Task: estimate the revPBE result for a 2D sheet of MoS2 (+3% uniaxial strain along a shortest lattice vector, other dimensions held) (remark: doubtful: the k-points may have missed a band edge, or a crossing of bands).
Answer: calculated minimum direct band gap 1.490 eV

Q: What does DFT-r2SCAN give for ZnSc2PbO6 (space group P-6m2) (remark: doubtful: the gap is so narrow that the bands may be crossed or inverted)?
A: The calculated minimum direct band gap is 0.793 eV.

Q: What does DFT-PBE give for Sc2O3 (space group Fdd2)?
A: The calculated minimum direct band gap is 2.930 eV.
When Sc2O3 (cubic, Ia-3) is measured, the band gap is 6.0 eV.

Task: estimate the rSCAN result for Sc2AlGa3N6 (space group P2/m) (on the lattice of Sc2AlIn3N6) (remark: doubtful: a control may not isolate what it is meant to, or may not be quite as described).
Answer: calculated minimum direct band gap 1.033 eV

Task: estimate the GW (G0W0 from PBE) result for YNaF4 (space group R-3m, #166) (+1.5% uniaxial strain along [0001], other dimensions held).
Answer: calculated minimum direct band gap 10.14 eV

Task: estimate the HSE06@PBE result for ordered Cd0.8Zn0.2Te (space group Imm2, #44).
Answer: calculated minimum direct band gap 1.430 eV
As measured, Cd0.8Zn0.2Te (alloy, F-43m) has a band gap of 1.57 eV (300 K, optical transmission cut-on).

Q: What does GW (G0W0 from PBE) give for ordered Ga0.75Al0.25N (space group P-43m, #215)?
A: The calculated minimum direct band gap is 3.862 eV.
Measurements on Ga0.75Al0.25N (alloy, P63mc) find a band gap of 3.95 eV (film, 106 nm, 300 K, spectroscopic ellipsometry).

Task: estimate the DFT-HSE06 result for hexagonal WSi2.
Answer: calculated minimum direct band gap 1.141 eV